Calculated properties

compound; space group; functional; remark; result; experiment
K₂AuCuTe₂; P6̄m2, No. 187; DFT (PBEsol); -; "elastic constant C44 11.88 GPa; Poisson's ratio (Hill) 0.286; polycrystalline longitudinal elastic wave velocity v_l 3.104 km/s; isotropic aggregate V_S 1.700 km/s; θ_D from elastic constants 182.4 K"; -
CsLaSe₂O₈; P3̄m1, No. 164; MACE-MPA-0 (machine-learned potential); -; "elastic constant C44 8.25 GPa; Poisson's ratio (Hill) 0.325; polycrystalline longitudinal elastic wave velocity v_l 3.349 km/s; isotropic aggregate V_S 1.704 km/s; θ_D from elastic constants 200.9 K"; -
AgRhSe2; R3m; PET-MAD-S 1.6+D3(BJ) (machine-learned potential); -; "elastic constant C44 12.51 GPa; Poisson's ratio (Hill) 0.400; polycrystalline longitudinal elastic wave velocity v_l 3.925 km/s; isotropic aggregate V_S 1.601 km/s; θ_D from elastic constants 197.1 K"; -
Sr₂IrZnC; P4/mmm, No. 123; MACE-MPA-0 (machine-learned potential); -; "elastic constant C44 13.97 GPa; Poisson's ratio (Hill) 0.298; polycrystalline longitudinal elastic wave velocity v_l 3.833 km/s; isotropic aggregate V_S 2.055 km/s; θ_D from elastic constants 236.4 K"; -
In₂Ga₄P₃Sb₃; P3m1, No. 156; DFT (PBEsol); -; "elastic constant C44 27.05 GPa; Poisson's ratio (Hill) 0.281; H_V (empirical estimate) 4.489 GPa; polycrystalline longitudinal elastic wave velocity v_l 4.362 km/s; isotropic aggregate V_S 2.405 km/s; θ_D from elastic constants 269.3 K"; -
Ga4Bi2AsSb; P3m1; DFT (PBEsol); -; "elastic constant C44 21.25 GPa; Poisson's ratio (Hill) 0.280; polycrystalline longitudinal elastic wave velocity v_l 3.547 km/s; isotropic aggregate V_S 1.960 km/s; θ_D from elastic constants 212.7 K"; -
ordered Cs₀.₅Rb₀.₅LiSe; P4mm, No. 99; PET-OMat-S (machine-learned potential); -; "elastic constant C44 10.12 GPa; Poisson's ratio (Hill) 0.236; polycrystalline longitudinal elastic wave velocity v_l 2.979 km/s; isotropic aggregate V_S 1.751 km/s; θ_D from elastic constants 188.5 K"; -
AgAl₃As₂Te₂; P4̄m2, No. 115; PET-MAD-S 1.6 (machine-learned potential); -; "elastic constant C44 27.35 GPa; Poisson's ratio (Hill) 0.308; polycrystalline longitudinal elastic wave velocity v_l 4.354 km/s; isotropic aggregate V_S 2.293 km/s; θ_D from elastic constants 255.6 K"; -
WMoPtAl; F4̄3m, No. 216; HISS; -; "elastic constant C44 134.6 GPa; Poisson's ratio (Hill) 0.348; polycrystalline longitudinal elastic wave velocity v_l 5.177 km/s; isotropic aggregate V_S 2.500 km/s; θ_D from elastic constants 339.4 K"; -
VPd₅Zn; P4/mmm, No. 123; PET-OMat-S (machine-learned potential); -; "elastic constant C44 80.40 GPa; Poisson's ratio (Hill) 0.312; polycrystalline longitudinal elastic wave velocity v_l 4.643 km/s; isotropic aggregate V_S 2.427 km/s; θ_D from elastic constants 323.2 K"; -
LaPtAl₃; I4mm, No. 107; PET-OMAD-S (machine-learned potential); -; "elastic constant C44 42.22 GPa; Poisson's ratio (Hill) 0.320; polycrystalline longitudinal elastic wave velocity v_l 4.442 km/s; isotropic aggregate V_S 2.287 km/s; θ_D from elastic constants 281.6 K"; -
ordered Mg₀.₂₅Cd₀.₂₅Zn₀.₅O; R3m, No. 160; SevenNet-l3i5 (machine-learned potential); -; "elastic constant C44 25.08 GPa; Poisson's ratio (Hill) 0.372; polycrystalline longitudinal elastic wave velocity v_l 5.580 km/s; isotropic aggregate V_S 2.522 km/s; θ_D from elastic constants 356.2 K"; -
AgMn₂GaSe₄; I4̄2m, No. 121; PET-OMat-S+D3(BJ) (machine-learned potential); not the ground state; "elastic constant C44 19.87 GPa; Poisson's ratio (Hill) 0.386; polycrystalline longitudinal elastic wave velocity v_l 3.824 km/s; isotropic aggregate V_S 1.648 km/s; θ_D from elastic constants 191.0 K"; -
HgZn5Se6; P3m1; PET-MAD-S 1.6+D3(BJ) (machine-learned potential); -; "elastic constant C44 21.77 GPa; Poisson's ratio (Hill) 0.318; polycrystalline longitudinal elastic wave velocity v_l 3.969 km/s; isotropic aggregate V_S 2.052 km/s; θ_D from elastic constants 239.1 K"; -
MgCoSb; F-43m; DFT-LDA; -; "elastic constant C44 46.84 GPa; Poisson's ratio (Hill) 0.297; polycrystalline longitudinal elastic wave velocity v_l 5.160 km/s; isotropic aggregate V_S 2.774 km/s; θ_D from elastic constants 356.2 K"; -
CaPdTe; I4₁md, No. 109; PET-OMAD-S (machine-learned potential); -; "elastic constant C44 10.62 GPa; Poisson's ratio (Hill) 0.379; polycrystalline longitudinal elastic wave velocity v_l 3.779 km/s; isotropic aggregate V_S 1.669 km/s; θ_D from elastic constants 193.0 K"; -
Pb₆CdSTe₆; R3m, No. 160; MACE-MPA-0 (machine-learned potential); -; "elastic constant C44 21.55 GPa; Poisson's ratio (Hill) 0.315; polycrystalline longitudinal elastic wave velocity v_l 2.860 km/s; isotropic aggregate V_S 1.486 km/s; θ_D from elastic constants 154.1 K"; -
HfTi4ZrN6; P4/mmm; PET-OMAD-S (machine-learned potential); -; "elastic constant C44 111.7 GPa; Poisson's ratio (Hill) 0.249; polycrystalline longitudinal elastic wave velocity v_l 7.785 km/s; isotropic aggregate V_S 4.497 km/s; θ_D from elastic constants 685.7 K"; -
ScPdSi; P6̄m2, No. 187; PET-OMAD-S (machine-learned potential); -; "elastic constant C44 58.92 GPa; Poisson's ratio (Hill) 0.277; polycrystalline longitudinal elastic wave velocity v_l 5.909 km/s; isotropic aggregate V_S 3.281 km/s; θ_D from elastic constants 430.1 K"; ScPdSi (orthorhombic TiNiSi type, Pnma): Debye temperature 354 K (calorimetric, heat capacity)
VAu; P4/nmm, No. 129; MACE-MPA-0 (machine-learned potential); -; "elastic constant C44 73.07 GPa; Poisson's ratio (Hill) 0.368"; -
Lu₂O₂Te; P3̄m1, No. 164; MACE-MPA-0 (machine-learned potential); -; "elastic constant C44 56.67 GPa; Poisson's ratio (Hill) 0.255; polycrystalline longitudinal elastic wave velocity v_l 4.173 km/s; isotropic aggregate V_S 2.393 km/s; θ_D from elastic constants 303.7 K"; -
RbIF₆; R3̄m, No. 166; optB88-vdW; -; elastic constant C44 -0.58 GPa; -
Ta2WV2C5; P3m1; PET-OMat-S (machine-learned potential); -; "elastic constant C44 106.8 GPa; Poisson's ratio (Hill) 0.286; polycrystalline longitudinal elastic wave velocity v_l 6.719 km/s; isotropic aggregate V_S 3.678 km/s; θ_D from elastic constants 558.5 K"; -
B₄P₂AsSb; P3m1, No. 156; DFT (PBEsol); -; "elastic constant C44 101.1 GPa; Poisson's ratio (Hill) 0.180; H_V (empirical estimate) 17.25 GPa; polycrystalline longitudinal elastic wave velocity v_l 7.951 km/s; isotropic aggregate V_S 4.969 km/s; θ_D from elastic constants 683.6 K"; -
MoPd₃; I4/mmm, No. 139; SevenNet-0 (machine-learned potential); -; "elastic constant C44 67.23 GPa; Poisson's ratio (Hill) 0.410; polycrystalline longitudinal elastic wave velocity v_l 4.665 km/s; isotropic aggregate V_S 1.822 km/s; θ_D from elastic constants 247.7 K"; -
InAl₄P₃N₂; R3m, No. 160; PET-OMAD-S (machine-learned potential); -; "elastic constant C44 38.60 GPa; Poisson's ratio (Hill) 0.315; H_V (empirical estimate) 6.253 GPa; polycrystalline longitudinal elastic wave velocity v_l 6.750 km/s; isotropic aggregate V_S 3.507 km/s; θ_D from elastic constants 454.9 K"; -
LaPtGe₃; I4mm, No. 107; PET-OMat-S (machine-learned potential); -; "elastic constant C44 33.70 GPa; Poisson's ratio (Hill) 0.321; polycrystalline longitudinal elastic wave velocity v_l 3.974 km/s; isotropic aggregate V_S 2.042 km/s; θ_D from elastic constants 248.3 K"; -
BaTaP₂; R3̄m, No. 166; PET-OMat-S (machine-learned potential); -; "elastic constant C44 71.68 GPa; Poisson's ratio (Hill) 0.247; polycrystalline longitudinal elastic wave velocity v_l 4.658 km/s; isotropic aggregate V_S 2.699 km/s; θ_D from elastic constants 315.4 K"; -
SrPtO3; P63mc; DFT (PBEsol); -; elastic constant C44 -1.61 GPa; -
Sc₃RhGa₂; P4/mmm, No. 123; PET-OMat-S (machine-learned potential); doubtful: it relaxed to a cell whose proportions differ from the given one's by over 8%; "elastic constant C44 65.60 GPa; Poisson's ratio (Hill) 0.329; polycrystalline longitudinal elastic wave velocity v_l 4.914 km/s; isotropic aggregate V_S 2.483 km/s; θ_D from elastic constants 314.2 K"; -
Sc3In2YN6; P-3m1; PET-OMAD-S (machine-learned potential); -; "elastic constant C44 94.17 GPa; Poisson's ratio (Hill) 0.242; polycrystalline longitudinal elastic wave velocity v_l 7.267 km/s; isotropic aggregate V_S 4.239 km/s; θ_D from elastic constants 609.4 K"; -
YRuPdSi2; I-4m2; PET-OMat-S (machine-learned potential); -; "elastic constant C44 77.44 GPa; Poisson's ratio (Hill) 0.267; polycrystalline longitudinal elastic wave velocity v_l 5.967 km/s; isotropic aggregate V_S 3.365 km/s; θ_D from elastic constants 435.5 K"; -